Relaxed structures from a DFT study of Pd on Pb's site in PbTiO3 (P4mm)

They can include metastable forms and reference structures, such as a clean host or a free molecule. Learned potentials proposed many of the starting structures, and made any amorphous part.

A periodic cell (O36Pb11PdTi12), relaxed in r2SCAN:
60
Lattice="7.6846 -3.8423 4.4826 3.8423 7.6846 -4.4826 -3.8423 7.6846 4.4826" pbc="T T T"
Pd 3.841 7.682 -2.971
O 3.847 5.685 -2.813
Ti 5.835 5.711 -2.402
O 1.883 5.741 -0.654
O 1.999 1.986 -0.568
O 5.814 5.751 -0.646
O 1.896 9.638 -0.645
Pb 3.859 3.861 0.012
Pb 7.719 3.852 0.015
Pb -0.013 11.532 0.029
Pb -0.031 7.685 0.071
Pb 3.857 7.709 0.144
Pb 7.672 7.724 0.052
Pb 3.876 11.507 0.058
O 3.858 1.942 1.62
O 7.671 1.898 1.635
O 5.778 3.848 1.626
O 1.924 3.864 1.619
O -0.012 5.756 1.648
O 3.836 5.763 1.642
O 7.67 5.776 1.646
O 1.998 0.001 1.659
O 5.747 -0.008 1.651
O -0.002 1.994 1.654
O 9.53 3.847 1.663
O 1.903 7.686 1.653
O 5.765 7.693 1.667
O -0.003 9.611 1.655
O 3.846 9.602 1.678
O 1.931 11.512 1.659
Ti 5.762 1.925 2.079
Ti 9.547 1.858 2.073
Ti 1.985 1.99 2.054
Ti 1.902 5.766 2.091
Ti 5.75 5.754 2.098
Ti 9.545 5.828 2.081
Ti 1.913 9.601 2.114
Ti 5.779 9.617 2.19
O 5.761 1.932 3.839
O 1.965 1.964 3.811
O 1.914 5.75 3.849
O 5.696 -1.843 3.916
O -1.84 5.697 3.923
O 5.762 5.753 3.855
O 5.712 9.536 3.931
O 1.916 9.601 3.87
Pb 7.656 -0.006 4.498
Pb 3.83 7.643 4.539
Pb -0.003 7.661 4.505
Pb 3.839 3.836 4.621
O 5.747 0.027 6.141
O 0.025 5.744 6.133
O 5.752 7.66 6.14
O 3.843 1.92 6.19
O 1.912 3.841 6.189
O 5.782 3.842 6.181
O 3.846 5.768 6.186
Ti 5.757 1.938 6.664
Ti 5.765 5.743 6.656
Ti 1.946 5.762 6.657

A periodic cell (O36Pb11PdTi12, charge +2), relaxed in r2SCAN with forces of up to 0.42 eV/Å left:
60
Lattice="7.6846 -3.8423 4.4826 3.8423 7.6846 -4.4826 -3.8423 7.6846 4.4826" pbc="T T T"
Pd 3.84 7.841 -3.333
O 3.804 5.8 -3.031
Ti 5.772 5.706 -2.435
O 1.98 5.816 -0.787
O 5.661 5.71 -0.673
O 1.913 9.532 -0.707
O 2.015 1.929 -0.535
Pb 7.407 3.785 -0.101
Pb 0.022 11.451 -0.015
Pb 0.073 3.928 0.06
Pb 3.8 3.877 0.061
Pb 0.006 7.641 0.071
Pb 3.816 7.649 0.104
Pb 7.577 7.769 0.079
Pb 3.835 11.452 0.098
O 9.72 4.492 0.497
O 0.051 2.081 1.641
O 7.743 2.068 1.625
O 5.713 3.837 1.637
O 3.859 1.87 1.73
O 1.972 3.89 1.706
O 0.021 5.737 1.722
O 7.673 5.723 1.661
O 3.819 5.792 1.725
O 1.906 7.659 1.718
O 5.777 7.674 1.669
O -0.008 9.579 1.668
O 3.822 9.594 1.723
O 1.883 11.493 1.673
O 1.872 0.012 1.796
O 5.84 -0.035 1.813
Ti 9.602 1.719 1.946
Ti 9.531 5.945 2.028
Ti 5.79 1.907 2.122
Ti 1.997 2.008 2.147
Ti 5.738 5.734 2.134
Ti -1.918 5.801 2.246
Ti 1.913 5.768 2.245
Ti 1.886 9.555 2.151
Ti 5.752 9.562 2.228
O 1.969 1.965 3.906
O 5.807 1.965 3.875
O 5.763 5.743 3.888
O 1.895 9.569 3.92
O 5.895 -1.994 4.035
O -1.813 5.722 3.99
O 1.924 5.764 4.025
O 5.674 9.45 3.97
Pb 3.818 7.597 4.516
Pb 3.892 3.772 4.609
Pb -0.048 7.675 4.593
O 5.744 0.065 6.175
O 3.839 1.908 6.227
O 5.794 3.81 6.209
O 3.852 5.71 6.192
O 0.009 5.774 6.245
O 5.755 7.606 6.188
O 1.894 3.836 6.254
Ti 1.974 5.683 6.56
Ti 5.781 5.673 6.69

A periodic cell (O36Pb11PdTi12, charge -2), relaxed in r2SCAN with forces of up to 0.21 eV/Å left:
60
Lattice="7.6846 -3.8423 4.4826 3.8423 7.6846 -4.4826 -3.8423 7.6846 4.4826" pbc="T T T"
O 3.841 5.69 -2.657
Ti 5.749 5.79 -2.323
O 2.059 1.745 -0.554
O 1.906 5.776 -0.566
O 5.789 5.753 -0.557
O 1.807 9.629 -0.533
Pb 3.836 3.821 0.094
Pb 7.783 3.85 0.084
Pb 3.843 7.702 0.106
Pb 7.695 7.667 0.079
Pb -0.009 7.774 0.101
Pb 3.815 11.537 0.11
Pb -0.023 11.582 0.158
O 1.889 3.833 1.641
O 7.684 5.796 1.644
O 5.75 7.692 1.647
O 5.777 -0.041 1.725
O 3.863 1.94 1.655
O 7.683 1.872 1.666
O 5.775 3.845 1.665
O 3.841 5.748 1.667
O -0.016 5.816 1.732
O 1.935 7.687 1.681
O -0.022 9.587 1.7
O 3.843 9.601 1.681
O 1.917 11.508 1.697
O 2.038 -0.017 1.821
O 9.487 3.846 1.82
O -0.007 1.862 2.046
Ti 5.764 1.911 2.073
Ti 9.656 1.975 2.139
Ti 1.917 5.752 2.124
Ti 5.795 5.762 2.084
Ti 1.894 9.609 2.143
Ti 5.779 9.612 2.141
Ti 1.877 1.878 2.157
Ti 9.637 5.747 2.183
O 5.764 1.922 3.845
O 5.841 5.77 3.841
O 5.638 -2.086 3.89
O 2.027 1.92 3.92
O -1.897 5.717 3.934
O 1.905 5.716 3.87
O 1.907 9.593 3.905
O 5.737 9.572 3.892
Pd 7.691 -2.45 4.135
Pb 7.668 0.283 4.48
Pb 3.842 3.79 4.494
Pb 3.865 7.705 4.543
Pb -0.081 7.653 4.599
O 3.838 5.737 5.864
O 5.801 0.003 6.148
O 1.954 3.807 6.103
O 5.73 3.823 6.12
O 3.853 1.873 6.164
O 0.017 5.685 6.155
O 5.708 7.649 6.214
Ti 1.98 5.712 6.585
Ti 5.666 5.716 6.622
Ti 5.737 1.92 6.67

A periodic cell (O36Pb11PdTi12, charge -1, atomic moments summing to 1 μB), relaxed in r2SCAN:
60
Lattice="7.6846 -3.8423 4.4826 3.8423 7.6846 -4.4826 -3.8423 7.6846 4.4826" pbc="T T T"
Pd 3.842 7.683 -2.949
O 3.847 5.56 -2.753
Ti 5.806 5.738 -2.418
O 1.887 5.749 -0.651
O 5.824 5.764 -0.657
O 1.982 1.984 -0.561
O 1.898 9.63 -0.64
Pb -0.026 3.853 0.04
Pb 3.854 3.863 0.014
Pb 7.706 3.862 0.033
Pb -0.028 7.684 0.076
Pb 3.862 7.711 0.121
Pb 7.678 7.717 0.059
Pb -0.011 11.52 0.06
Pb 3.871 11.506 0.064
O 7.658 1.85 1.632
O 3.876 1.986 1.597
O 1.964 3.88 1.589
O 5.81 3.859 1.63
O 3.856 5.775 1.631
O 7.664 5.823 1.633
O 1.907 7.685 1.643
O 2.129 0.005 1.702
O 5.721 -0.021 1.666
O -0.001 2.123 1.71
O 9.4 3.848 1.721
O -0.01 5.75 1.655
O 5.769 7.707 1.669
O -0.003 9.614 1.671
O 3.858 9.589 1.682
O 1.967 11.493 1.651
Ti 1.964 1.96 2.038
Ti 5.762 1.93 2.076
Ti 9.571 1.895 2.071
Ti 1.919 5.757 2.079
Ti 5.77 5.764 2.099
Ti 9.577 5.806 2.082
Ti 1.926 9.605 2.116
Ti 5.782 9.614 2.205
O 1.977 1.973 3.797
O 5.754 1.953 3.837
O 1.928 5.732 3.837
O 5.692 -1.865 3.929
O -1.851 5.705 3.933
O 5.773 5.748 3.858
O 1.93 9.595 3.873
O 5.72 9.542 3.952
Pb 0.012 7.658 4.529
Pb 3.836 3.83 4.614
Pb 3.84 7.647 4.566
O 5.715 0.048 6.138
O 0.037 5.699 6.115
O 5.716 7.643 6.136
O 3.839 1.94 6.194
O 1.916 3.826 6.189
O 5.782 3.844 6.178
O 3.83 5.75 6.19
Ti 5.75 1.934 6.669
Ti 1.93 5.747 6.664
Ti 5.752 5.751 6.66

A periodic cell (O36Pb11PdTi12, charge +1, atomic moments summing to 0.9 μB), relaxed in r2SCAN with forces of up to 0.12 eV/Å left:
60
Lattice="7.6846 -3.8423 4.4826 3.8423 7.6846 -4.4826 -3.8423 7.6846 4.4826" pbc="T T T"
Pd 3.843 7.68 -3.12
O 3.853 5.69 -2.854
Ti 5.854 5.661 -2.427
O 1.893 5.74 -0.666
O 5.845 5.731 -0.668
O 1.908 9.633 -0.665
O 1.995 1.982 -0.539
Pb 3.865 3.873 0.011
Pb 7.692 3.853 0.044
Pb 7.653 7.739 0.05
Pb -0.019 11.518 0.023
Pb -0.036 7.689 0.071
Pb 3.863 7.715 0.148
Pb 3.898 11.496 0.055
O 1.924 -0.004 1.631
O 3.85 1.93 1.624
O -0.006 1.987 1.602
O 5.773 3.846 1.625
O 9.604 3.843 1.626
O 1.92 3.883 1.624
O 3.837 5.772 1.637
O 1.918 7.689 1.638
O 5.746 -0.006 1.675
O 7.676 1.911 1.651
O -0.012 5.768 1.655
O 7.672 5.752 1.652
O 5.771 7.691 1.672
O 0.002 9.604 1.674
O 3.849 9.586 1.673
O 1.939 11.492 1.66
Ti 1.984 2.033 2.03
Ti 9.545 1.816 2.066
Ti 5.758 1.926 2.09
Ti 1.897 5.785 2.094
Ti 5.744 5.753 2.106
Ti 9.538 5.874 2.066
Ti 1.912 9.586 2.12
Ti 5.782 9.619 2.21
O 5.748 1.947 3.847
O 1.955 1.963 3.785
O 5.685 -1.856 3.942
O -1.844 5.708 3.943
O 5.75 5.748 3.861
O 1.899 5.783 3.853
O 1.922 9.585 3.884
O 5.713 9.534 3.953
Pb 7.646 0.022 4.494
Pb 3.821 7.627 4.546
Pb 0.036 7.659 4.531
Pb 3.844 3.842 4.637
O 0.026 5.762 6.13
O 5.744 0.043 6.153
O 3.839 1.928 6.203
O 1.9 3.841 6.205
O 5.776 3.845 6.192
O 3.844 5.766 6.215
O 5.758 7.645 6.154
Ti 5.756 1.956 6.684
Ti 5.767 5.731 6.686
Ti 1.949 5.753 6.682

A periodic cell (O69Pb22PdTi23), relaxed in r2SCAN:
115
Lattice="-11.5269 3.8423 0 0 -11.5269 4.4826 -3.8423 7.6846 8.9651" pbc="T T T"
Pd -11.519 3.847 1.533
O -3.856 -1.935 1.667
O -9.587 -0.019 1.676
O -5.741 0.006 1.68
O -1.989 0.009 1.683
O -11.518 1.85 1.681
O -7.66 1.91 1.673
O -3.85 1.945 1.671
O -9.522 3.847 1.686
Ti -1.974 -1.979 2.098
Ti -9.608 -1.935 2.136
Ti -5.77 -1.91 2.127
Ti -9.538 1.865 2.109
Ti -5.754 1.931 2.135
Ti -1.969 1.995 2.109
O -5.764 -5.757 3.899
O -1.91 -5.765 3.892
O -9.605 -1.92 3.894
O -5.754 -1.909 3.886
O -1.943 -1.941 3.851
O -9.572 1.899 3.863
O -5.756 1.927 3.894
O -1.938 1.956 3.863
O -9.567 5.791 3.868
O -9.534 -5.699 3.956
Pb -7.697 -7.68 4.537
Pb -11.522 -3.854 4.535
Pb -3.86 -7.654 4.555
Pb -7.658 -3.814 4.564
Pb -3.841 -3.829 4.581
Pb -11.518 0.004 4.577
Pb -7.668 0.005 4.596
Pb -3.835 0.009 4.583
Pb -11.516 3.852 4.645
Pb -7.658 3.857 4.605
Pb -3.838 3.872 4.619
O -5.768 -7.674 6.167
O -1.923 -7.654 6.157
O -11.516 -5.683 6.167
O -7.655 -5.738 6.164
O -3.829 -5.748 6.16
O -9.587 -3.812 6.164
O -5.748 -3.83 6.164
O -1.913 -3.828 6.152
O -11.517 -1.911 6.158
O -7.675 -1.903 6.177
O -3.832 -1.913 6.157
O -9.6 0.013 6.161
O -5.746 0.007 6.165
O -11.521 1.922 6.168
O -7.677 1.922 6.178
O -3.833 1.928 6.174
O -13.446 3.849 6.17
O -9.591 3.845 6.173
O -5.759 3.847 6.188
O -11.52 5.773 6.176
O -7.672 5.765 6.187
O -13.442 7.69 6.19
Ti -5.734 -5.755 6.621
Ti -9.532 -5.695 6.597
Ti -1.907 -5.736 6.614
Ti -9.601 -1.898 6.624
Ti -5.752 -1.916 6.623
Ti -1.922 -1.917 6.622
Ti -9.599 1.92 6.629
Ti -5.754 1.923 6.63
Ti -13.446 5.773 6.635
Ti -9.589 5.77 6.628
Ti -5.747 5.771 6.698
O -5.743 -5.754 8.379
O -13.445 -1.903 8.371
O -9.604 -1.914 8.383
O -5.743 -1.927 8.381
O -13.453 1.911 8.378
O -9.609 1.915 8.386
O -5.755 1.916 8.388
O -5.818 5.703 8.44
O -13.446 5.763 8.392
O -9.593 5.764 8.385
O -13.373 9.543 8.438
Pb -7.702 3.819 9.044
Pb -3.84 3.858 9.02
Pb -11.498 7.668 9.04
Pb -7.649 7.695 9.014
Pb -11.532 -3.824 9.087
Pb -7.653 -3.838 9.098
Pb -3.837 -3.845 9.134
Pb -11.541 -0.003 9.096
Pb -7.671 -0.017 9.088
Pb -3.839 -0.02 9.089
Pb -11.54 3.824 9.091
O -3.838 1.924 10.648
O -5.769 3.821 10.636
O -11.526 5.758 10.65
O -3.836 -5.772 10.707
O -9.597 -3.841 10.657
O -5.768 -3.845 10.704
O -11.526 -1.925 10.665
O -7.674 -1.918 10.666
O -3.835 -1.914 10.702
O -13.43 -0.002 10.704
O -9.604 0 10.658
O -5.755 -0.011 10.663
O -11.53 1.919 10.667
O -7.683 1.91 10.655
O -13.446 3.83 10.667
O -9.608 3.839 10.651
Ti -9.6 -1.918 11.105
Ti -9.606 1.925 11.106
Ti -5.758 1.905 11.099
Ti -13.447 -1.913 11.179
Ti -5.745 -1.931 11.171
Ti -13.45 1.908 11.179
O -9.598 -1.919 12.864
O -5.821 -1.854 12.914

A periodic cell (O69Pb22PdTi23, charge -2), relaxed in r2SCAN with forces of up to 0.11 eV/Å left:
115
Lattice="-11.5269 3.8423 0 0 -11.5269 4.4826 -3.8423 7.6846 8.9651" pbc="T T T"
O -3.847 -1.965 1.705
O -9.589 0.007 1.672
O -5.751 -0.003 1.716
O -7.678 1.886 1.697
O -3.86 1.973 1.69
O -2.037 0.017 1.848
O -11.525 1.862 1.82
O -9.493 3.859 1.833
Ti -9.595 -1.889 2.109
Ti -5.742 -1.915 2.139
Ti -5.766 1.93 2.141
Ti -1.881 -1.86 2.156
Ti -1.891 1.913 2.2
Ti -9.633 1.981 2.153
O -9.463 -5.903 3.907
O -5.777 -5.76 3.89
O -1.92 -5.73 3.871
O -9.604 -1.88 3.877
O -5.756 -1.914 3.901
O -1.918 -1.928 3.928
O -9.597 1.915 3.923
O -5.76 1.938 3.906
O -2.019 1.973 3.969
O -9.508 5.795 3.956
Pd -11.528 -6.267 4.145
Pb -11.528 -3.585 4.502
Pb -7.777 -7.678 4.598
Pb -3.851 -7.714 4.598
Pb -7.701 -3.87 4.585
Pb -3.841 -3.836 4.568
Pb -7.684 0.025 4.574
Pb -3.834 0.028 4.573
Pb -11.523 0.07 4.565
Pb -3.852 3.842 4.604
Pb -11.518 3.88 4.576
Pb -7.684 3.875 4.587
O -1.888 -7.678 6.121
O -9.64 -3.831 6.125
O -5.743 -3.832 6.14
O -7.69 -1.924 6.139
O -11.519 1.927 6.139
O -5.785 -7.676 6.168
O -3.844 -5.768 6.154
O -7.675 -5.706 6.154
O -1.94 -3.838 6.155
O -11.525 -1.857 6.208
O -3.844 -1.901 6.157
O -9.588 0.009 6.163
O -5.773 0.016 6.164
O -7.683 1.933 6.176
O -3.851 1.929 6.203
O -9.604 3.85 6.166
O -13.443 3.859 6.156
O -5.768 3.853 6.197
O -11.524 5.774 6.157
O -7.67 5.777 6.199
O -13.445 7.699 6.189
O -11.531 -5.777 6.549
Ti -5.785 -5.768 6.593
Ti -1.931 -5.766 6.609
Ti -9.599 -1.919 6.617
Ti -5.77 -1.913 6.586
Ti -1.921 -1.913 6.583
Ti -9.598 1.925 6.616
Ti -5.771 1.936 6.644
Ti -13.447 5.782 6.626
Ti -9.595 5.771 6.625
Ti -9.644 -5.779 6.671
Ti -5.744 5.781 6.669
O -5.798 -1.921 8.338
O -13.416 1.924 8.335
O -5.786 -5.773 8.355
O -13.458 -1.95 8.365
O -9.585 -1.934 8.374
O -9.625 1.915 8.372
O -5.785 1.919 8.403
O -9.617 5.748 8.378
O -13.427 5.762 8.383
O -5.788 5.756 8.416
O -13.411 9.596 8.403
Pb -3.851 -3.877 9.002
Pb -3.836 0.027 9.029
Pb -7.682 -3.851 9.064
Pb -11.536 -3.827 9.082
Pb -11.533 0.002 9.075
Pb -7.671 -0.022 9.099
Pb -11.539 3.821 9.095
Pb -7.674 3.87 9.087
Pb -3.841 3.967 9.097
Pb -11.513 7.716 9.085
Pb -7.598 7.701 9.097
O -3.846 -1.933 10.358
O -5.748 -3.855 10.601
O -7.67 -1.927 10.643
O -13.46 -0.01 10.592
O -9.601 -0.007 10.643
O -11.545 1.901 10.636
O -7.692 1.91 10.647
O -3.841 1.93 10.641
O -5.776 3.85 10.636
O -11.524 5.753 10.65
O -3.84 -5.777 10.665
O -9.607 -3.836 10.657
O -11.527 -1.91 10.655
O -5.729 -0.018 10.683
O -13.485 3.822 10.686
O -9.625 3.83 10.652
Ti -5.699 -1.96 11.09
Ti -13.46 -1.903 11.138
Ti -9.589 -1.924 11.108
Ti -13.528 1.884 11.089
Ti -9.628 1.916 11.098
Ti -5.763 1.945 11.069
O -5.911 -2.065 12.871
O -9.582 -1.93 12.863

A periodic cell (O69Pb22PdTi23, charge -1, atomic moments summing to 1 μB), relaxed in r2SCAN with forces of up to 0.10 eV/Å left:
115
Lattice="-11.5269 3.8423 0 0 -11.5269 4.4826 -3.8423 7.6846 8.9651" pbc="T T T"
Pd -11.522 3.849 1.522
O -3.861 -1.981 1.661
O -9.548 -0.029 1.674
O -5.718 -0.003 1.693
O -7.65 1.873 1.67
O -3.864 1.986 1.669
O -2.122 0.01 1.756
O -11.518 1.721 1.753
O -9.395 3.853 1.76
Ti -9.597 -1.922 2.145
Ti -5.754 -1.92 2.131
Ti -1.945 -1.946 2.103
Ti -9.567 1.897 2.116
Ti -5.756 1.934 2.142
Ti -1.944 1.969 2.117
O -5.762 -5.748 3.906
O -1.923 -5.745 3.9
O -9.595 -1.899 3.903
O -5.739 -1.908 3.892
O -1.939 -1.937 3.861
O -9.571 1.906 3.874
O -5.756 1.935 3.904
O -1.941 1.959 3.876
O -9.57 5.796 3.875
O -9.561 -5.713 3.973
Pb -7.697 -7.675 4.571
Pb -3.86 -7.656 4.582
Pb -11.524 -3.844 4.567
Pb -7.667 -3.814 4.582
Pb -3.84 -3.823 4.575
Pb -11.522 0.011 4.571
Pb -7.669 0.013 4.59
Pb -3.828 0.013 4.571
Pb -11.518 3.854 4.613
Pb -7.664 3.861 4.599
Pb -3.84 3.87 4.618
O -5.796 -7.662 6.179
O -1.966 -7.641 6.153
O -7.654 -5.687 6.16
O -3.846 -5.728 6.164
O -11.523 -5.55 6.238
O -9.557 -3.795 6.156
O -5.742 -3.812 6.167
O -1.916 -3.827 6.154
O -11.523 -1.914 6.169
O -7.668 -1.881 6.181
O -3.83 -1.904 6.159
O -9.603 0.012 6.158
O -5.742 0.011 6.163
O -11.523 1.925 6.162
O -7.677 1.924 6.179
O -3.833 1.931 6.176
O -9.594 3.844 6.168
O -13.443 3.851 6.165
O -5.758 3.851 6.201
O -11.523 5.775 6.171
O -7.672 5.767 6.198
O -13.448 7.694 6.201
Ti -9.567 -5.718 6.598
Ti -5.755 -5.74 6.625
Ti -1.921 -5.743 6.615
Ti -9.599 -1.905 6.626
Ti -5.75 -1.909 6.627
Ti -1.922 -1.916 6.618
Ti -9.602 1.918 6.623
Ti -5.753 1.921 6.633
Ti -13.445 5.77 6.635
Ti -9.595 5.765 6.629
Ti -5.747 5.773 6.71
O -5.754 -5.739 8.386
O -13.456 -1.903 8.375
O -9.605 -1.917 8.387
O -5.74 -1.92 8.386
O -13.455 1.91 8.375
O -9.621 1.904 8.38
O -5.757 1.897 8.39
O -13.44 5.744 8.391
O -9.606 5.746 8.385
O -5.801 5.717 8.456
O -13.393 9.557 8.453
Pb -7.655 7.698 9.046
Pb -11.536 -3.828 9.083
Pb -7.662 -3.842 9.1
Pb -3.842 -3.844 9.137
Pb -11.548 -0.007 9.107
Pb -7.673 -0.021 9.098
Pb -3.84 -0.017 9.11
Pb -11.542 3.82 9.105
Pb -7.695 3.82 9.066
Pb -3.838 3.853 9.058
Pb -11.501 7.673 9.071
O -5.806 3.809 10.631
O -3.84 -5.768 10.708
O -9.601 -3.841 10.66
O -5.769 -3.845 10.707
O -11.536 -1.926 10.675
O -7.676 -1.919 10.677
O -3.84 -1.92 10.707
O -13.439 -0.003 10.707
O -9.615 -0.007 10.659
O -5.753 -0.014 10.676
O -11.542 1.909 10.68
O -7.694 1.888 10.658
O -3.837 1.93 10.662
O -13.45 3.828 10.683
O -9.618 3.823 10.652
O -11.515 5.741 10.656
Ti -9.606 -1.92 11.114
Ti -9.612 1.92 11.114
Ti -5.766 1.917 11.107
Ti -13.455 -1.912 11.191
Ti -5.749 -1.933 11.183
Ti -13.461 1.907 11.193
O -9.603 -1.921 12.869
O -5.811 -1.871 12.928

A periodic cell (O36Pb11PdTi12, charge +1, net moment 1 μB), relaxed in HSE06 with forces of up to 0.11 eV/Å left:
60
Lattice="7.6846 -3.8423 4.4826 3.8423 7.6846 -4.4826 -3.8423 7.6846 4.4826" pbc="T T T"
Pd 3.841 7.682 -3.14
O 3.849 5.706 -2.867
Ti 5.85 5.65 -2.415
O 1.896 5.725 -0.688
O 5.83 5.71 -0.694
O 1.906 9.652 -0.688
O 1.988 1.978 -0.575
Pb 3.864 3.877 0.045
Pb -0.021 11.517 0.049
Pb 7.674 3.853 0.06
Pb -0.035 7.69 0.107
Pb 7.649 7.744 0.084
Pb 3.904 11.492 0.09
Pb 3.863 7.713 0.181
O 3.843 1.915 1.629
O -0.006 1.975 1.595
O 5.763 3.844 1.616
O 9.645 3.844 1.646
O 1.919 3.88 1.631
O 3.839 5.771 1.638
O 1.918 7.687 1.643
O 1.88 -0.003 1.651
O 5.759 0 1.654
O 7.683 1.924 1.655
O 7.679 5.745 1.653
O -0.007 5.771 1.659
O 5.774 7.684 1.663
O 0.004 9.598 1.675
O 3.847 9.59 1.67
O 1.935 11.494 1.664
Ti 1.989 2.046 2.048
Ti 9.54 1.805 2.083
Ti 5.757 1.927 2.095
Ti 1.9 5.783 2.104
Ti 5.743 5.752 2.115
Ti 9.536 5.886 2.082
Ti 1.913 9.584 2.126
Ti 5.779 9.616 2.207
O 5.75 1.939 3.812
O 1.953 1.975 3.764
O 5.755 5.747 3.831
O 1.906 5.788 3.827
O 5.695 -1.845 3.896
O -1.85 5.705 3.905
O 5.718 9.531 3.91
O 1.924 9.586 3.852
Pb 7.647 0.018 4.519
Pb 0.052 7.66 4.544
Pb 3.822 7.625 4.573
Pb 3.846 3.84 4.665
O 5.75 0.039 6.147
O 0.013 5.776 6.134
O 3.839 1.925 6.198
O 1.898 3.844 6.205
O 5.775 3.844 6.194
O 3.844 5.767 6.209
O 5.762 7.649 6.156
Ti 5.759 1.952 6.685
Ti 5.768 5.733 6.688
Ti 1.949 5.761 6.676

A periodic cell (O36Pb11PdTi12), relaxed in HSE06:
60
Lattice="7.6846 -3.8423 4.4826 3.8423 7.6846 -4.4826 -3.8423 7.6846 4.4826" pbc="T T T"
Pd 3.841 7.684 -2.977
O 3.843 5.701 -2.814
Ti 5.832 5.709 -2.398
O 1.881 5.735 -0.679
O 5.816 5.745 -0.681
O 1.892 9.642 -0.671
O 1.992 1.982 -0.604
Pb 3.864 3.865 0.049
Pb -0.029 3.83 0.055
Pb 7.726 3.853 0.053
Pb -0.025 7.685 0.115
Pb 7.667 7.722 0.091
Pb -0.015 11.541 0.071
Pb 3.878 11.507 0.095
Pb 3.858 7.707 0.172
O 5.747 -0.006 1.646
O 3.856 1.941 1.615
O 7.671 1.901 1.634
O 5.777 3.849 1.626
O 1.929 3.861 1.616
O -0.006 5.754 1.648
O 3.842 5.766 1.638
O 7.672 5.775 1.644
O 1.984 0 1.652
O -0.004 1.983 1.654
O 9.543 3.847 1.663
O 1.912 7.684 1.651
O 5.765 7.692 1.662
O -0.002 9.611 1.657
O 3.846 9.6 1.67
O 1.93 11.511 1.654
Ti 5.76 1.926 2.087
Ti 9.545 1.86 2.089
Ti 1.983 1.988 2.061
Ti 1.907 5.762 2.097
Ti 5.753 5.753 2.108
Ti 9.544 5.829 2.096
Ti 1.914 9.601 2.119
Ti 5.779 9.616 2.191
O 5.758 1.931 3.807
O 1.969 1.968 3.778
O 1.918 5.745 3.816
O 5.762 5.751 3.826
O 1.917 9.603 3.837
O 5.699 -1.849 3.877
O -1.846 5.702 3.883
O 5.716 9.545 3.895
Pb -0.009 7.663 4.538
Pb 3.825 7.646 4.577
Pb 3.841 3.838 4.657
O 5.748 0.021 6.135
O 0.019 5.746 6.126
O 5.749 7.666 6.137
O 3.843 1.919 6.186
O 1.911 3.839 6.184
O 5.78 3.841 6.18
O 3.842 5.769 6.182
Ti 5.761 1.935 6.661
Ti 5.765 5.747 6.657
Ti 1.941 5.763 6.654

A periodic cell (O36Pb11PdTi12, charge -1, net moment 1 μB), relaxed in HSE06:
60
Lattice="7.6846 -3.8423 4.4826 3.8423 7.6846 -4.4826 -3.8423 7.6846 4.4826" pbc="T T T"
Pd 3.841 7.683 -3.01
O 3.844 5.565 -2.75
Ti 5.801 5.74 -2.403
O 1.888 5.751 -0.677
O 5.819 5.764 -0.686
O 1.899 9.628 -0.671
O 1.972 1.975 -0.595
Pb -0.025 3.844 0.081
Pb 3.858 3.867 0.051
Pb 7.716 3.86 0.074
Pb -0.02 7.686 0.119
Pb 3.865 7.71 0.145
Pb 7.675 7.715 0.098
Pb -0.011 11.527 0.104
Pb 3.868 11.508 0.101
O 7.657 1.856 1.629
O 3.875 1.986 1.593
O 1.969 3.88 1.588
O 5.808 3.863 1.629
O 3.862 5.782 1.625
O 7.665 5.823 1.63
O 1.917 7.684 1.637
O 1.966 11.493 1.646
O 2.123 0.004 1.704
O 5.721 -0.018 1.663
O -0.003 2.119 1.713
O 9.404 3.845 1.725
O -0.003 5.749 1.658
O 5.767 7.708 1.663
O -0.001 9.614 1.673
O 3.858 9.587 1.67
Ti 1.96 1.958 2.049
Ti 5.761 1.933 2.085
Ti 9.573 1.897 2.089
Ti 1.925 5.755 2.089
Ti 5.772 5.765 2.107
Ti 9.579 5.799 2.094
Ti 1.927 9.606 2.119
Ti 5.78 9.614 2.203
O 1.978 1.975 3.766
O 5.75 1.955 3.806
O 1.937 5.724 3.806
O 5.769 5.745 3.826
O 1.931 9.601 3.837
O 5.697 -1.87 3.89
O -1.863 5.71 3.894
O 5.727 9.551 3.914
Pb 0.004 7.66 4.566
Pb 3.835 7.652 4.604
Pb 3.837 3.83 4.651
O 5.716 0.04 6.132
O 0.031 5.702 6.112
O 5.712 7.644 6.135
O 3.838 1.937 6.193
O 1.915 3.825 6.187
O 5.78 3.84 6.18
O 3.827 5.749 6.188
Ti 5.754 1.927 6.666
Ti 1.925 5.75 6.661
Ti 5.753 5.751 6.663

A periodic cell (O36Pb11PdTi12, charge -2), relaxed in HSE06 with forces of up to 0.16 eV/Å left:
60
Lattice="7.6846 -3.8423 4.4826 3.8423 7.6846 -4.4826 -3.8423 7.6846 4.4826" pbc="T T T"
O 3.829 5.682 -2.66
Ti 5.731 5.8 -2.323
Ti 1.964 9.581 -2.286
O 2.072 1.77 -0.597
O 1.901 5.771 -0.594
O 5.791 5.76 -0.596
O 1.81 9.622 -0.558
Pb 3.838 3.819 0.132
Pb 7.782 3.851 0.128
Pb -0.013 4.093 0.053
Pb 3.844 7.704 0.143
Pb 7.696 7.668 0.12
Pb -0.005 7.764 0.126
Pb 3.814 11.535 0.138
Pb -0.024 11.585 0.189
O 1.895 3.83 1.636
O 7.682 5.794 1.645
O 5.752 7.686 1.649
O 5.776 -0.047 1.721
O 3.871 1.938 1.652
O 7.68 1.868 1.657
O 5.779 3.838 1.665
O 3.844 5.749 1.662
O -0.011 5.81 1.718
O 1.932 7.689 1.675
O -0.022 9.584 1.684
O 3.843 9.606 1.679
O 1.911 11.512 1.684
O 2.04 -0.017 1.81
O 9.485 3.843 1.816
O -0.004 1.88 2.058
Ti 5.77 1.907 2.09
Ti 1.921 5.751 2.117
Ti 5.796 5.754 2.092
Ti 1.896 9.613 2.141
Ti 5.781 9.606 2.142
Ti 1.873 1.872 2.17
Ti 9.651 1.981 2.153
O 5.625 -2.066 3.85
O 5.774 1.917 3.82
O 1.918 5.713 3.826
O 5.823 5.757 3.811
O 2.025 1.923 3.893
O -1.903 5.724 3.886
O 1.9 9.597 3.861
O 5.744 9.576 3.854
Pd 7.694 -2.434 4.145
Pb 3.841 3.793 4.532
Pb -0.083 7.664 4.635
Pb 3.862 7.702 4.587
O 3.833 5.741 5.9
O 5.799 -0.003 6.145
O 1.951 3.81 6.106
O 5.734 3.83 6.126
O 0.011 5.688 6.141
O 3.855 1.878 6.17
O 5.709 7.644 6.206
Ti 1.96 5.713 6.591
Ti 5.679 5.718 6.628
Ti 5.743 1.917 6.658
